Simulation summary

compound  space group  system  theory  remark  result  lab value
InGaAl3N5  Cm  C substituting for N (next to 2 Al, 1 Ga and 1 In), 1 in 15  HISS  -  computed widest gap near the Fermi level 1.994 eV; net spin moment of the cell 1 μB; largest spin moment on one atom 0.429 μB  -
M'-type YTaO₄  -  Rh incorporated on the Y sublattice (Rh_Y), 1 in 4  hybrid DFT (HSE06)  -  computed widest gap near the Fermi level 3.581 eV; computed gap between filled and empty levels 3.581 eV  YTaO4 (P2/c): optical gap 5.1 eV (at an unstated temperature, from absorption and luminescence, on a powder)
K₂OsO₂Cl₄  I4/mmm  -  hybrid DFT (HSE06)  -  computed widest gap near the Fermi level 3.456 eV; computed gap between filled and empty levels 3.456 eV  -
Ag2In2S3Te  C2  As substituting for S (site 2 of 2), 1 in 12  hybrid DFT (HSE06)  -  computed widest gap near the Fermi level 0.830 eV; computed gap between filled and empty levels 0.830 eV; net spin moment of the cell 1 μB; largest spin moment on one atom 0.362 μB  -
W₂S₃Se  P3m1  P incorporated on the Se sublattice (P_Se), 1 in 4  rev-vdW-DF2  -  computed widest gap near the Fermi level 0.622 eV; computed gap between filled and empty levels 0.000 eV  -
In₈PAs₆Sb  Cm  -  PBE0  doubtful  computed widest gap near the Fermi level 0.753 eV; computed gap between filled and empty levels 0.753 eV  -
MgCd₂Zn₃Se₆  Cm  neutral Zn vacancy defect (Vac_Zn) (site 3 of 3), 36-atom cell  hybrid DFT (HSE06)  -  computed widest gap near the Fermi level 1.852 eV; computed gap between filled and empty levels 0.000 eV; net spin moment of the cell 1.989 μB; largest spin moment on one atom 0.277 μB  -
Cd₆SSe₂Te₃  Pmm2  -  hybrid DFT (HSE06)  -  computed widest gap near the Fermi level 1.334 eV; computed gap between filled and empty levels 1.334 eV  -